When HgZn5S6 [Pm] is calculated with DFT (LDA), the V/N is 19.9 Å³/atom.
When Mg1 O2 Zn1 [P-4m2] (under biaxial strain of -1.6% in the (110) plane) is calculated with PBE+D3(BJ), the V/N is 11.9 Å³/atom.
We ran DFT (r2SCAN) on C2 Si1 W1 [Pm] and found that its V/N is 11.6 Å³/atom.
We ran DFT-PBEsol on Mn3 O4 [Fdd2] (-2.4% strain applied along the [001] axis) and found that its V/N is 10.7 Å³/atom. In the lab, unstrained Mn3 O4 (I41/amd) shows a volume of 11.21 Å³/atom (diffraction).
When Ge2 Ni3 Pd1 Si2 [Pm] is calculated with DFT-PBE, the V/N is 13.8 Å³/atom.
We ran revPBE on CaSrTi2O6 [P4/mmm] and found that its V/N is 12.2 Å³/atom.
We ran DFT-PBE on N4 Pb1 Si2 [Cc] and found that its V/N is 12.1 Å³/atom.
We ran rigid-ion Morse (force field) on cubic perovskite BaTiO$_3$ (-2% strain applied along the [001] axis) and found that its V/N is 12.8 Å³/atom. In experiments on unstrained BaTiO3 (Pm-3m), the volume is 12.87 Å³/atom (diffraction).
We ran DFT (LDA) on NaNO2 [Imm2] (-3.6% biaxial strain in the (100) plane) and found that its V/N is 11.8 Å³/atom. Experimentally, unstrained NaNO2 (Imm2) has a volume of 13.92 Å³/atom (diffraction).
We ran PET-OMat-S (machine-learned potential) on SrCaO2 [Pnma] and found that its V/N is 16.3 Å³/atom.
We ran MACE-MPA-0 (machine-learned potential) on SrCaZrTiO6 [F-43m] and found that its V/N is 13.2 Å³/atom.
We ran SevenNet-l3i5 (machine-learned potential) on BiNiO3 [R3c] (+4.5% biaxial strain in the (11-20) plane) and found that its V/N is 13.4 Å³/atom.
When C2 Nb1 Ta1 [P4/mmm] (under biaxial strain of -0.75% in the (110) plane) is calculated with DFT-PBEsol, the V/N is 10.8 Å³/atom.
When cubic Cs$_3$Sb [Fm-3m] (+1.2% strain applied along the [110] axis) is calculated with PET-OMAD-S (machine-learned potential), the V/N is 45.8 Å³/atom.
When Cd1 Mg1 Te2 [R-3m] is calculated with DFT-PBEsol, the V/N is 26.5 Å³/atom.
We ran DFT-PBE on B2 O7 Pb1 Sc2 [R32] and found that its V/N is 17.2 Å³/atom.